With rMS-RPBEl, we obtain for Mn3CuO4 (Fmmm) (remark: doubtful: it includes the strain energy of another functional's geometry) a ΔE_f of -1.18 eV atom⁻¹.
Calculations on ordered CaPtSi0.25Ge0.75 (R3, rhombohedral) with DFT-LDA (remark: doubtful: it includes the strain energy of another functional's geometry) yield an energy relative to the composition-weighted average of CaPtSi and CaPtGe in their P213 forms of -3.603 meV atom⁻¹.
Calculations on a neutral I-on-Te antisite (next to 1 Cr and 2 Te) in CrTe2I (C2/m) (24-atom cell) with TASK (remark: doubtful: the moment doesn't fit the electron count, so bands are partly filled on this k-mesh) yield a M_tot per cell of 16.26 Bohr magnetons and a maximum local spin moment of 3.321 Bohr magnetons.
Calculations on Ba1 Sr2 Te3 (C2/c, monoclinic) with r2SCAN+D3(BJ)+SOC yield a ΔE_f of -2.06 eV atom⁻¹.
Calculations on an isolated sheet of Pt1 Se6 Sn2 (R-3, rhombohedral) (1-layer-thick film) with vdW-DF3-opt2 (remark: doubtful) yield a hole eff. mass (directional harmonic avg.) of 0.771 m₀.
Calculations on a (1 0 0) slab of Ca1 P1 Zr1 (P4/nmm, tetragonal) (thickness t = 6.2 Å) with DFT-LDA yield a density of states within about 0.2 eV of the Fermi energy of 1.004 states/eV per atom.
Calculations on neutral antisite silver on the niobium sublattice in a sheet of Ag1 Nb1 S4 Ta1 (supercell size: 28 atoms) with TM yield a density of states within about 0.4 eV of the Fermi energy of 0.434 states/eV per atom.
With HISS, we obtain for a (1 0 0) slab of In5 Pt1 (I4/mcm, tetragonal) (thickness t = 10.5 Å) a calculated band gap of 0.00 eV.
Calculations on a bromine dopant on a phosphorus site in chalcopyrite MgGeP2 (on 1 of 16 sublattice sites) with HSE06 hybrid DFT yield a calculated largest E_g near the Fermi energy of 1.009 eV and a calculated energy gap between occupied and unoccupied states of 0.806 eV. Experiment gives undoped MgGeP2 (sphalerite, F-43m) a band gap of 2.0 eV.
Calculations on a (11-20) slab of N1 Sn1 Ti2 (P63/mmc, hexagonal) (thickness t = 4.7 Å) with DFT (PBEsol) yield a work function φ of 3.45 eV.
Calculations on a (0001) slab of Nb3 W1 (R-3m, rhombohedral) (thickness t = 5.6 Å) with SCAN+rVV10 (remark: doubtful: it includes the strain energy of another functional's geometry) yield a surface energy γ of 3.00 J m-2.
With DFT (PBEsol), we obtain for Ge1 Ni1 Pd1 Si1 (Pmn21, orthorhombic) (remark: without LO-TO splitting) a highest phonon wavenumber at q = 0 (without LO–TO splitting) of 347 cm-1.
Calculations on a zirconium dopant on a scandium site (site 1 of 3) in ordered Sc0.5Al0.5N (P4mm, tetragonal) (on 1 of 12 sublattice sites) with r2SCAN+D3(BJ)-ATM yield an energy of substitution of 0.87 eV.
With r2SCAN meta-GGA, we obtain for Al1 O3 Ti1 (Pnma, orthorhombic) a ΔE_f of -3.17 eV atom⁻¹.
With HISS, we obtain for the (0001) surface of Mg4NiCu2 (R-3m) (14.0 Å film) a work function φ of 3.42 eV.
Calculations on the (311) surface of Cu2O (Pn-3m) (3.8 Å film) with DFT (PBEsol) yield an E_vac − E_CBM of 4.52 eV. As measured, Cu2O (cuprite, Pn-3m) has an electron affinity of 3.2 eV.